Formula	Symmetry	Case	Method	Atomic volume [Å3/atom]	experiment
InAl2NP2	Imm2	at 8 GPa	AM05	17.2	-
PtSeSO8	#8	-0.8% biaxial strain in the (010) plane	r2SCAN+D3(BJ)	13.6	-
Sc4Si3	I-43d	-	PET-OMat-S (machine-learned potential)	19.6	-
infinite-layer CaFeO2	#123	-	optB88-vdW+U	12.5	volume 12.69 Å³/atom (diffraction)
NaAg4Br5	#139	+0.8% biaxial strain in the (001) plane	MACE-MPA-0 (machine-learned potential)	25.7	-
TiTa5C3	#146	-	r2SCAN	13.7	-
ZrNbCN	#11	-	PET-OMat-S (machine-learned potential)	11.9	-
Zr6GaZn	P-6m2	-	PBEsol	19.9	-
TaVWRu	P4mm	-	PET-MAD-S 1.6 (machine-learned potential)	15.2	-
LaCuAl2Ga	#107	+1.5% biaxial strain in the (001) plane	rMS-RPBEl	19.7	-
RbMgBiBr6	#149	-	LAK	36.9	-
Al2Ga2NAs3	#8	-	HSE06	19.3	-
Mg2YLu2In	#156	-	HSE06	26.0	-
WRuPtPd	Pmmm	-	TM	14.6	-
ScPd5S	P4/mmm	-	HSE03+SOC	15.6	-
SrMgBiH	#129	-	rSCAN	24.2	-
AuCuGa2Se4	#82	-	PBEsol	22.8	-
Sn5GeSi3C	Cm	-1.5% biaxial strain in the (001) plane	PBEsol	24.2	-
Ir4Cu3	#146	-	HSE06	13.2	-
MnCuPtAu	Pmmm	-	HSEsol	14.6	-
CsRbCaClI3	Imm2	-	PBEsol	43.3	-
TlAlNP	#26	-	PET-OMAD-S (machine-learned potential)	18.0	-
InSb3SSe5	#8	-	PET-OMAD-S+D3(BJ) (machine-learned potential)	24.0	-
GaAlN2	R-3m	-	r2SCAN	8.8	-